Simulation summary

PBEsol+D3(BJ) predicts that CFN in I4mm, tetragonal (at 4 GPa) has a mean atomic volume of 12.2 Å3/atom.
PBEsol predicts that CaAu4Sb2 in R-3m has an E_f of -0.29 eV per atom.
r²SCAN gives SrCaIr3Rh in R-3m (R-3m order with 25% unlike pairs) an E_f of -0.42 eV per atom.
r²SCAN gives Pb2SiC in R3m, rhombohedral a DOS within ~0.2 eV of E_F of 0.294 states/eV per atom.
HISS gives rutile tin dioxide in P42/mnm, tetragonal (+1.6% uniaxial strain along [110]) a computed electronic band gap of 4.28 eV. Measurements on unstrained SnO2 (rutile, P42/mnm) find a band gap of 3.5 eV.
r²SCAN+D3(BJ) gives C18H14O2Se2 in P-1, triclinic (+1.5% biaxial strain in the (001) plane) a mean atomic volume of 10.8 Å3/atom.
r²SCAN gives B2 AlIr in Pm-3m, cubic an E_f of -1.04 eV per atom. In the lab, it shows a formation enthalpy of -185 kJ/mol (give or take 0.018, by direct synthesis calorimetry).
PBEsol predicts that Sc2MnCdC in P4/mmm (on the lattice of Sc2MnAuC) has a total magnetic moment per atom of 0.00 μ_B/atom.
HSE06+D3(BJ) gives C7H5Br2NO2 in P-1 a computed electronic band gap of 3.76 eV.
HSE06 predicts that InKFr2Cl6 in Fm-3m, cubic has an E_f of -1.78 eV per atom.
SevenNet-l3i5 (machine-learned potential) gives Zr2AuNiCu2In2 in P-4m2 an arithmetic mean of the Voigt and Reuss shear moduli of 25.91 GPa, an isotropic Young's modulus in the Voigt–Reuss–Hill (VRH) scheme of 72.12 GPa, a second-order elastic constant C11 of 146.8 GPa, a second-order elastic constant C12 of 79.78 GPa, a second-order elastic constant C13 of 103.2 GPa and a second-order elastic constant C33 of 131.0 GPa.
vdW-DF-C09 predicts that ZnLi4Hf in F-43m, cubic has a DOS within ~0.2 eV of E_F of 0.371 states/eV per atom.
r²SCAN predicts that MgAgAlSe3 in Cm (-1% uniaxial strain along [010]) has an electron effective mass m* of 0.19 mₑ.
MACE-MPA-0 (machine-learned potential) predicts that V2CrCN2 in Fmmm, orthorhombic (+0.5% biaxial strain in the (001) plane) has a mean atomic volume of 8.6 Å3/atom.
rSCAN gives copper(I) tetracyanoborate (CuBC4N4) in P-43m, cubic (+2% biaxial strain in the (110) plane) a computed direct gap E_g,dir of 3.432 eV.
PBEsol gives NiHf4Ta5 in P4/mmm, tetragonal (remark: without LO-TO splitting) a highest Γ-point phonon frequency of 156 cm^-1.